Computed values

| formula | space group | system | experimental value | functional | atomic volume [Å3/atom] |
|---|---|---|---|---|---|
| Ag4TaSb3O12 | R3m | - | - | r²SCAN | 13.8 |
| Ti2VGa | Cmcm | - | - | r²SCAN | 15.7 |
| CsIn4Bi3 | P-3m1 | - | - | r²SCAN+rVV10 | 39.0 |
| TiMn2 Laves phase | - | - | volume 13.27 Å³/atom (diffraction) | GGA-PBEsol | 12.2 |
| K2AlSiB6 | R3m | - | - | r²SCAN | 14.0 |
| BiRuF7 | Pnnm | non-spin-polarized | - | r²SCAN+rVV10 | 12.9 |
| Cu2CoTiS4 | I-42m | - | - | r²SCAN | 18.5 |
| SrRu2Si | P21/m | - | - | r²SCAN | 22.1 |
| ScZnPS | P3m1 | - | - | r²SCAN | 19.3 |
| Ni2WO6 | P312 | - | - | r²SCAN+U | 10.2 |
| BaNi2Cu2Au2ZnSn2 | Imm2 | - | - | r²SCAN | 19.0 |
| Mg2Pd6Pt | P42/mnm | - | - | r²SCAN | 15.2 |
| MgFeMo2O8 | P2 | - | - | r²SCAN+U | 11.0 |
| cubic pyrochlore bismuth pyrotitanate | - | - | - | r²SCANh | 12.4 |
| BaLa2SnTe2 | Pmmn | - | - | r²SCAN | 38.1 |
| β-potassium silyl | Pnma | - | volume 16.26 Å³/atom (diffraction) | r²SCANh | 15.8 |
| BaLaGaTcO6 | R3 | - | - | HSE | 12.4 |
| Fe3InO6 | P-3m1 | - | - | r²SCAN+rVV10 | 11.0 |
| tetragonal yttrium orthoniobate | - | - | YNbO4 (C2/c): volume 12.22 Å³/atom (diffraction) | r²SCAN | 12.4 |
| Ta7C | C2/m | - | - | r²SCAN | 16.5 |
| Y2MgSiO6 | P21/c | - | - | r²SCAN+U | 12.3 |
| gallium orthotantalate (GaTaO4) | Pnc2 | non-spin-polarized | - | r²SCAN | 10.6 |
| AlSi2Bi | R3m | - | - | r²SCAN+rVV10 | 26.0 |
| BiAl(BO3)2 | C2 | - | - | r²SCAN | 13.5 |